First-principles data

| Crystal | Symmetry | System | Method | Volume [Å³ per atom] | experiment |
|---|---|---|---|---|---|
| orthorhombic RuNiAl2 | Cmmm, no. 65 | +2% axial strain in the [100] direction | DFT-PBEsol | 12.6 | - |
| orthorhombic BaAl2ZrO6 | Imm2, no. 44 | - | DFT-PBEsol | 10.9 | - |
| Al3PAs2 | Imm2 | +2% uniaxial strain along [010] | PET-OMAD-S (machine-learned potential) | 22.2 | - |
| monoclinic RbCSeF3 | P2_1/c, no. 14 | - | DFT-r2SCAN | 21.7 | - |
| orthorhombic CdZn3O4 | Amm2, no. 38 | +1.5% (001) biaxial strain | SevenNet-l3i5+D3(BJ) (machine-learned potential) | 13.3 | - |
| hexagonal WC | P6_3mc, no. 186 | - | DFT-PBEsol | 12.4 | WC (P-6m2): volume = 10.38 Å³/atom (diffraction) |
| tetragonal Ni2ReO6 | P4_2/mnm, no. 136 | - | PBE+U | 10.8 | - |
| Zr3Ti3CrN7 | Cm | - | DFT-PBE | 10.7 | - |
| wurtzite GaP | - | - | DFT-r2SCAN | 20.3 | GaP (F-43m): volume = 20.24 Å³/atom (diffraction) |
| cubic AgCu2Al | F-43m, no. 216 | - | DFT-PBE | 14.1 | - |
| cubic SrHfO3 | - | - | rSCAN | 13.8 | - |
| cubic Ga4C | P-43m, no. 215 | - | DFT-PBE | 16.8 | - |
| orthorhombic Au2BrI | Amm2, no. 38 | -2% (010) biaxial strain | PBE+D3(BJ) | 27.0 | - |
| hexagonal WMoTe4 | P-6m2, no. 187 | -0.5% (0001) biaxial strain | DFT (LDA) | 23.6 | - |
| monoclinic Ti4Si3Ge | P2/m, no. 10 | - | PET-OMAD-S (machine-learned potential) | 14.5 | - |
| L10 CoFe | - | external pressure of 7.5 GPa | DFT-PBE | 11.1 | CoFe (Pm-3m) at ambient pressure: volume = 11.66 Å³/atom (diffraction) |